Computed values

[DFT-LDA] Ag in Fm-3m: bulk modulus = 139 GPa [measured: bulk modulus 101.2 GPa (single crystal, from literature single-crystal elastic constants)]
[DFT-LDA] C15 CaAl₂ in Fd-3m: bulk modulus = 60 GPa [measured: bulk modulus 47 GPa]
[PET-OMat-S (machine-learned potential)] argutite (GeO₂): bulk modulus = 198 GPa [measured: bulk modulus 265 GPa (rutile, single crystal, isothermal, K' assumed 4, diamond anvil cell XRD)]
[PET-OMat-S+D3(BJ) (machine-learned potential)] B3 Ga2 N4 P1 in Imm2: bulk modulus = 223 GPa
[MACE-MPA-0 (machine-learned potential)] Bi1 O2 Te1 Y1 in I4mm: bulk modulus = 77 GPa
[GGA-PBEsol] S1 Se3 Sn4 in Pmmm: bulk modulus = 57 GPa
[PBE+D3] rock-salt NaCl in Fm-3m: bulk modulus = 24 GPa [measured: bulk modulus 25.3 GPa]
[PET-OMat-S (machine-learned potential)] Co1 Mn2 Ni12 Pt1 in I4/mmm: bulk modulus = 186 GPa
[GGA-PBEsol] O4 Si1 Ti1 in Cmmm: bulk modulus = 257 GPa
[PET-MAD-S 1.6 (machine-learned potential)] Ge2 Si6 Ta1 W3 in Cm: bulk modulus = 180 GPa
[CHGNet 0.3.0 (machine-learned potential)] O12 Ta5 in C2 (remark: doubtful: it relaxed to a cell whose proportions differ from the given one's by over 8%): bulk modulus = 35 GPa
[Stillinger-Weber (force field)] S5 Se2 Zn7 in I-4m2: bulk modulus = 82 GPa
[MACE-MPA-0 (machine-learned potential)] Fe1 Ni1 Pt1 in Imm2: bulk modulus = 215 GPa
[PET-OMat-S (machine-learned potential)] Ba2TiNbO6 in P4/mmm: bulk modulus = 162 GPa
[GGA-PBEsol] Ge1 Hf1 O8 Si2 in C2/m: bulk modulus = 260 GPa
[r²SCAN] Ga2 Mo1 O6 in P4₂/mnm: bulk modulus = 220 GPa
[GGA-PBE] face-centered cubic Ni: bulk modulus = 198 GPa [measured: bulk modulus 186 GPa (fcc)]
[AM05] B3 In1 P4 in P-43m, using the GaB₃P₄ cell parameters: bulk modulus = 166 GPa
[RPBE] fcc Au: bulk modulus = 121 GPa [measured: bulk modulus 169 GPa (polycrystal, hard-drawn)]
[MACE-MPA-0 (machine-learned potential)] Pd4GeSi3 in R3: bulk modulus = 117 GPa
[GFN1-xTB (tight binding)] Ga6P4SbAs in Cm: bulk modulus = 65 GPa
[GGA-PBE] CdZnSe2 in P3m1: bulk modulus = 49 GPa
[rev-vdW-DF2] K2Sn2PSb in P3m1: bulk modulus = 25 GPa
[DFT-LDA] Mg1 N2 Rb1 Sc1 in P-4m2: bulk modulus = 55 GPa
[PET-MAD-S 1.6 (machine-learned potential)] Br1 Cl2 Cs3 in Immm: bulk modulus = 13 GPa
[PET-OMat-S (machine-learned potential)] Ag3Pd3Sn2 in Pmm2: bulk modulus = 111 GPa
[SevenNet-l3i5+D3(BJ) (machine-learned potential)] YPdSb in F-43m, on the lattice of YNiSb: bulk modulus = 133 GPa
[PET-OMat-S (machine-learned potential)] Cd5 S4 Se1 in I4/mmm: bulk modulus = 69 GPa
[MACE-MPA-0+D3(BJ) (machine-learned potential)] β-Sn₃N₄: bulk modulus = 139 GPa [measured: Sn3N4 (γ, spinel, Fd-3m): bulk modulus 149 GPa (equation of state)]
[PET-OMat-S+D3(BJ) (machine-learned potential)] Al1 Ga1 In3 Sb5 in Cm: bulk modulus = 45 GPa
[PBE+D3(BJ)] Al2 As1 P1 in R3m: bulk modulus = 79 GPa
[PET-OMat-S (machine-learned potential)] zinc-blende SnC: bulk modulus = 119 GPa